Benchmark for C2H9CoNO7P2 (P-1)

### Volume
| source | value | notes |
|---|---|---|
| expt. | 8.97 Å³/atom | 293 K, diffraction |
| r²SCAN+U+rVV10 | 8.74 Å³/atom | calculated |